DFT results

| compound | symmetry | system | method | remark | cell volume per atom [Å3/atom] | experiment |
|---|---|---|---|---|---|---|
| La2AlCd | P4/mmm | - | r2SCAN meta-GGA | - | 29.0 | - |
| HfS6SnZr | Cm | - | rVV10 | - | 23.4 | - |
| Ca3Cd2P4 | C2/m | - | HSE06 hybrid DFT | - | 22.4 | - |
| HfNb2Au | P4/mmm | - | DFT (PBEsol) | - | 18.2 | - |
| Ag2CaSe2 | P-3m1 | - | PBEsol+D3(BJ) | - | 21.6 | - |
| arsenic triselenide | P-3m1 | +2.4% biaxial strain in the (0001) plane | SevenNet-l3i5+D3(BJ) (machine-learned potential) | - | 23.7 | unstrained As2Se3 (P21/c): volume 25.62 Å³/atom (diffraction) |
| PtSeTe | P-3m1 | - | rVV10 | - | 24.0 | - |
| CoPtZnZr | I-4m2 | - | HSE06 hybrid DFT | - | 15.7 | - |
| Ti3NiPd2Ge3 | Amm2 | - | DFT-LDA | - | 14.4 | - |
| magnesium selenide | P4/nmm | - | rev-vdW-DF2 | - | 23.5 | - |
| BaCuSb | Cmcm | - | r2SCAN meta-GGA | - | 29.2 | - |
| Te8Tl3Y3Zr | R-3m | - | PET-OMAD-S (machine-learned potential) | - | 33.9 | - |
| As4CoZr2 | P-4m2 | - | DFT (PBEsol) | - | 17.5 | - |
| Ba2Rh2Zn | R-3m | - | PET-OMat-S (machine-learned potential) | - | 34.6 | - |
| CaNa2S2 | P-3m1 | - | PBEsol+D3(BJ) | - | 21.3 | - |
| HfNZr3 | Pm-3m | - | r2SCAN meta-GGA | - | 18.8 | - |
| Si6Ti2Zr | C222 | - | r2SCAN meta-GGA | - | 14.9 | - |
| Co2FeAl | Fm-3m | +1.5% uniaxial strain along [111] | r2SCAN meta-GGA | - | 11.4 | - |
| CaLi2O2 | P-3m1 | - | r2SCAN meta-GGA | - | 10.5 | - |
| TiZn | P4/nmm | - | HISS | - | 15.5 | - |
| CsI5Li3Rb | Cm | - | r2SCAN meta-GGA | - | 38.2 | - |
| Au2S3SeSiSr | P1 | - | HSE06 hybrid DFT | - | 25.7 | - |
| Ni2Si2Zr | I4/mmm | +1.5% uniaxial strain along [001] | MS1 | - | 13.5 | unstrained Ni2Si2Zr (I4/mmm): volume 13.61 Å³/atom (diffraction) |
| InSnGaF6 | P3 | - | r2SCAN+rVV10 | doubtful | 15.5 | - |